When a (101̄0)-oriented wurtzite AlP surface (16.7 Å thin film) is calculated with DFT-PBEsol, the electron affinity χ is 3.97 eV.

We ran DFT-PBE on a (112̄0)-oriented trigonal PbSiC₂ surface (P3m1) (3.4 Å thin film) and found that its electron affinity χ is 4.11 eV.

We ran PBE+D3 on a (112̄0)-oriented wurtzite AlSb surface (P6₃mc) (4.4 Å thin film) and found that its electron affinity χ is 3.76 eV. In experiments on AlSb (zincblende, F-43m), the electron affinity is 3.64 eV (300 K).

When a (110)-oriented orthorhombic Cd₃SSe₂ surface (Cmc2₁) (12.7 Å thin film) is calculated with DFT-PBE, the electron affinity χ is 4.51 eV.

We ran DFT-PBE on a (001)-oriented baddeleyite-type TaNO surface (10.1 Å thin film) and found that its electron affinity χ is 5.04 eV.

When a two-dimensional (2D) nanosheet of hexagonal GaSe (P6̄m2) (2 layers thick) is calculated with r2SCAN+D3(BJ), the electron affinity χ is 3.74 eV. Experimentally, GaSe (phase not stated) has an electron affinity of 3.35 eV.

We ran DFT (LDA) on a two-dimensional (2D) nanosheet of hexagonal BN (P6̄m2) (3 layers thick) and found that its electron affinity χ is 1.82 eV. As measured, BN (cubic, F-43m) has an electron affinity of -0.3 eV.

We ran DFT (LDA) on the (100) surface of tetragonal SrTiO3 (I4/mcm) (8.2 Å film) and found that its electron affinity χ is 4.02 eV. In experiments on SrTiO3 (Pm-3m), the electron affinity is 3.9 eV.

We ran DFT-r2SCAN on a (112̄0)-oriented rhombohedral In₂NP surface (R3m) (5.7 Å thin film) and found that its electron affinity χ is 4.54 eV.

When the (110) surface of HfSiO4 (I41/amd) (7.0 Å film) is calculated with DFT-PBE, the electron affinity χ is 3.61 eV.

We ran DFT-PBEsol on a (001)-oriented rutile-type ZrO₂ surface (6.5 Å thin film) and found that its electron affinity χ is 2.52 eV. Experimentally, ZrO2 (phase not stated) has an electron affinity of 2.5 eV.

When the (110) surface of B2 KCl (Pm-3m) (16.3 Å film) is calculated with DFT-PBE, the electron affinity χ is 1.32 eV. In the lab, KCl (Fm-3m) shows an electron affinity of 0.6 eV (published photoelectric threshold minus luminescence-excitation gap).

We ran HSE06@PBE on the (010) surface of Au2S3 (Fdd2) (7.2 Å film) and found that its electron affinity χ is 4.70 eV.

We ran DFT-r2SCAN on a sheet of Hf2ZrS3Se3 (Cm) (1 layer) and found that its electron affinity χ is 5.08 eV.

We ran HSE06@PBE on a (112̄0)-oriented rhombohedral YKS₂ surface (R3̄m) (10.1 Å thin film) and found that its electron affinity χ is 1.92 eV.

We ran HSE06+D3(BJ) on a (112̄0)-oriented rhombohedral Al₂GaInP₄ surface (R3m) (7.9 Å thin film) and found that its electron affinity χ is 3.98 eV.

We ran DFT-PBEsol on a (112̄0)-oriented trigonal SnGe₂ surface (P3m1) (H-passivated thin film, t = 8.6 Å) and found that its electron affinity χ is 3.78 eV.

We ran DFT (LDA) on a two-dimensional (2D) nanosheet of 2H-SnS₂ (P3̄m1) (1-layer) and found that its electron affinity χ is 5.53 eV. Experiment gives SnS2 (P-3m1) an electron affinity of 4.16 eV (single crystal, 300 K, slight surface contamination, possible band bending, XPS and IPES).

We ran SCAN on a (110)-oriented zincblende BP surface (F4̄3m) (6.4 Å thin film) and found that its electron affinity χ is 5.13 eV.

We ran RPBE on a (110)-oriented B3 ZnO surface (9.8 Å thin film) and found that its electron affinity χ is 4.60 eV. Measurements on ZnO (P63mc) find an electron affinity of 4.35 eV (approximate).

When a sheet of 1T-HfS2 (P-3m1) (3 layers) is calculated with HSE06@PBE, the electron affinity χ is 4.86 eV.

When a two-dimensional (2D) nanosheet of rhombohedral Sb₂Se₂Te (R3m) (2 layers thick) is calculated with PBE+D3(BJ) (remark: doubtful), the electron affinity χ is 4.20 eV.

We ran PBE+D3 on a two-dimensional (2D) nanosheet of epsilon-InSe (1-layer) and found that its electron affinity χ is 4.42 eV. Experiment gives InSe (layered, R3m) an electron affinity of 4.45 eV (few layers).

We ran DFT-PBE on a (010)-oriented monoclinic TiHfO₄ surface (P2₁/m) (7.3 Å thin film) and found that its electron affinity χ is 3.93 eV.

We ran DFT-HSE06 on a two-dimensional (2D) nanosheet of monoclinic TiHf₂S₆ (C2/m) (2 layers thick) and found that its electron affinity χ is 5.30 eV.

We ran DFT-PBEsol on the (11-20) surface of ZnSnTe3 (R3m) (4.2 Å film) and found that its electron affinity χ is 4.08 eV.

We ran HSE06@PBE on a (0001)-oriented α-quartz GeO₂ surface (P3₂21) (7.6 Å thin film) and found that its electron affinity χ is 4.95 eV.

When the (100) surface of In5P4As (Imm2) (6.4 Å film) is calculated with DFT-r2SCAN, the electron affinity χ is 4.45 eV.

When a (100)-oriented monoclinic Pb₅S₄Te surface (C2/m) (12.4 Å thin film) is calculated with DFT (LDA), the electron affinity χ is 4.13 eV.

When the (0001) surface plane of akimotoite (MgSiO₃) (18.3 Å thin film) is calculated with HSE06@PBE, the electron affinity χ is 0.88 eV.

We ran DFT (LDA) on a (010)-oriented orthorhombic AlScN₂ surface (Pna2₁) (6.8 Å thin film) and found that its electron affinity χ is 2.04 eV.

We ran DFT (LDA) on the (110) surface of stishovite (SiO2) (P42/mnm) (8.9 Å film) and found that its electron affinity χ is 4.38 eV. Measurements on SiO2 (amorphous) find an electron affinity of 0.9 eV (298 K).